Calculated properties

Ti3Mo5 (P4/mmm) (+2.4% biaxial strain in the (110) plane) was studied in PET-OMat-S (machine-learned potential), where its volume equals 16.1 Å³/atom.

Within DFT (PBEsol), MoCaF6 (R-3m) is found to have a volume of 12.6 Å³/atom.

thiourea (P2_12_12) (pressurized to 0.5 GPa) was studied in DFT-LDA, where its volume equals 9.4 Å³/atom.

Ag2HgSiS3Te (Cm) (+1% biaxial strain in the (010) plane) was studied in DFT (PBEsol), where its volume equals 23.7 Å³/atom.

Within PET-OMat-S (machine-learned potential), ZrGdSb (I4/mmm) is found to have a volume of 26.1 Å³/atom.

Within r2SCAN meta-GGA, Ga2STe2 (Imm2) ((100) in-plane biaxial strain of +1.5%) is found to have a volume of 30.0 Å³/atom.

Cu2La2O5 (Pbam) ((001) in-plane biaxial strain of -2.4%) was studied in HSE06 hybrid DFT, where its volume equals 12.0 Å³/atom. When unstrained Cu2La2O5 (Pbam) is measured, the volume is 12.53 Å³/atom (diffraction).

Within DFT (PBEsol), Rb3K2CuAsP (R-3m) (R-3m order with 100% unlike pairs) is found to have a volume of 31.0 Å³/atom.